Simulation summary

[PBE] orthorhombic ordered Sn0.5Ge0.5O2 [Cmmm] (remark: doubtful): mean clamped-ion dielectric constant = 4.869
[PBEsol] cubic potassium strontium hydride KSrH3 [Pm-3m]: lowest zone-center optical phonon frequency (negative if imaginary) = -564.1 1/cm
[PBE+D3(BJ)] trigonal ordered GaSe0.875S0.125 [P3m1], (0001)-plane biaxial strain: -3.6%, cell clamped out of plane: mean NN distance = 2.418 angstrom, minimum distance from Ga to its nearest neighbors = 2.347 angstrom, longest Ga–neighbour distance in the first coordination sphere = 2.432 angstrom
[PBE] YSc2N3 [P-3m1], -1.6% uniaxial strain along [1-100]: lowest zone-center optical phonon frequency (negative if imaginary) = 142.8 1/cm
[PET-OMat-S (machine-learned potential)] orthorhombic GaIn2AsSb2 [Imm2]: Voigt–Reuss–Hill shear modulus = 22.64 GPa, E_VRH = 57.62 GPa
[PBE] trigonal copper indium ditelluride [P3m1]: volume per atom = 31 Å^3/atom [expt.: CuInTe2 (I-42d): volume 29.33 Å³/atom (diffraction)]
[SevenNet-l3i5 (machine-learned potential)] cubic lead lanthanum niobium oxide Pb2LaNbO6 [Fm-3m]: lowest zone-center optical phonon frequency (negative if imaginary) = -206.9 1/cm
[PBE] tetragonal diruthenium trisilicide: computed energy gap = 0.4 eV [expt.: band gap 0.44 eV (high-temperature, thermal gap)]
[PBE] orthorhombic TiGe2O6 [C222] (remark: doubtful): directionally averaged hole effective mass (harmonic mean) = 3.515 mₑ
[PBEsol] monoclinic lanthanum copper aluminum oxide LaCu2AlO4 [C2/m], at p = 10 GPa: longest Al–neighbour distance in the first coordination sphere = 1.982 angstrom, volumetric change = -7.320 %
[PET-MAD-S 1.6 (machine-learned potential)] rhombohedral ordered Ga0.5Al0.5Sb [R3m], ε_biax = +1% in the (0001) plane: volume per atom = 30 Å^3/atom
[SevenNet-l3i5 (machine-learned potential)] rhombohedral lithium gold oxide LiAu3O2 [R-3m]: stiffness matrix element C44 = 7.60 GPa, polycrystalline Poisson's ratio ν (Hill average) = 0.428, polycrystalline longitudinal sound velocity = 2.664 km/s, aggregate shear-wave velocity VS = 0.945 km/s, Debye temperature from elastic wave velocities = 126.1 K